SevenNet-0 (machine-learned potential) run on ZrAs (P63/mmc), started as NiAs type finished: relative energy vs. the P63/mmc polymorph = -1.32 meV per atom
HSE06 run on antiperovskite Sc3AlC finished: formation enthalpy = -0.7 eV/atom
PET-OMat-S (machine-learned potential) run on Ti2Ru3Ni (R-3m) finished: formation enthalpy = -0.2 eV/atom
PBEsol run on MgPb3S4 (C2/m) (remark: doubtful) finished: static ε_r = 62
PBEsol run on CaMnF6 (R-3), uniaxially strained by -4.5% along [0001] (remark: doubtful: two programs disagree under PBEsol) finished: mean atomic volume = 15 Å3/atom
WC run on MgHg2BeTe4 (P-4m2) finished: calculated direct band gap = 0.671 eV
r2SCAN run on Pb3SnO (Pm-3m) finished: formation enthalpy = -0.3 eV/atom
r2SCAN run on alpha-Al4SiC4, uniaxially strained by +2.25% along [11-20] finished: static ε_r = 15
HSE12s run on Ba3In2O5Se (P4/mmm) finished: minimum optical phonon frequency ω_min at the Γ point (imaginary modes negative) = 49.22 cm-1
r2SCAN+SOC run on IrRuCu2Al4 (Cmm2) finished: mean atomic volume = 13 Å3/atom
r2SCAN run on TiNiPd2 (P4/mmm) finished: electronic DOS in a window of about ±0.2 eV centered on the Fermi energy = 0.448 states/eV per atom, mean magnitude of the group velocity on the Fermi surface = 2.265 10⁵ m/s
r2SCAN run on MgZnSSe (P63mc) finished: minimum optical phonon frequency ω_min at the Γ point (imaginary modes negative) = 38.59 cm-1, directionally averaged lattice thermal conductivity κ_L at 300 K = 14.94 W m⁻¹ K⁻¹, phonon thermal conductivity perpendicular to the c-axis at 300 K = 17.14 W m⁻¹ K⁻¹, κ_ph ∥ c at 300 K = 10.52 W m⁻¹ K⁻¹, lattice thermal conductivity (κ_xx + κ_yy + κ_zz)/3 at 300 K with one isotope per element = 15.67 W m⁻¹ K⁻¹
r2SCAN+SOC run on Ca2MgNAs (P4/mmm) finished: calculated energy band gap = 0.0 eV
PET-OMat-S (machine-learned potential) run on ScIn2AlN4 (Amm2) (remark: without LO-TO splitting) finished: highest Γ-point phonon frequency = 624 cm-1
HSE06 run on La2CdAl7 (P4mm) (remark: without LO-TO splitting) finished: highest Γ-point phonon frequency = 393 cm-1
vdW-DF-cx run on Li2ZnBr2Cl2 (Cmm2) finished: formation enthalpy = -1.6 eV/atom
r2SCAN run on zinc-blende boron phosphide, uniaxially strained by +2% along [110] (remark: without LO-TO splitting) finished: highest Γ-point phonon frequency = 817 cm-1; vs experiment: unstrained BP (zinc blende, F-43m): highest zone-centre phonon = 794 cm⁻¹ (300 K, Raman scattering)
MS1 run on NaBe4As3 (R-3m) finished: CBM effective mass = 0.32 mₑ
rev-vdW-DF2 run on AuCNS (R3m) finished: m_h* (harmonic average over directions) = 0.555 mₑ
r2SCAN run on B-tantalum pentoxide (C2/c), (001) plane strained biaxially by -1% finished: static ε_r = 30; vs experiment: unstrained Ta2O5 (amorphous): static permittivity = 23
WC run on CaPtH2 (R-3m) finished: CBM effective mass = 0.20 mₑ
r2SCAN+rVV10 run on GaS (R-3m), -1.5% uniaxial strain along [0001] finished: mean atomic volume = 21 Å3/atom; vs experiment: unstrained GaS (P63/mmc): volume = 21.57 Å³/atom (diffraction)
r2SCAN run on VWTaO6 (P42nm) (remark: not the ground state) finished: electronic DOS in a window of about ±0.4 eV centered on the Fermi energy = 0.312 states/eV per atom, spin polarisation of the electronic states near the Fermi level = 19.40 %
PBEsol run on SrCaCd2Sn2 (P3m1), on the lattice of SrCaZn2Sn2 (remark: without LO-TO splitting) finished: highest Γ-point phonon frequency = 203 cm-1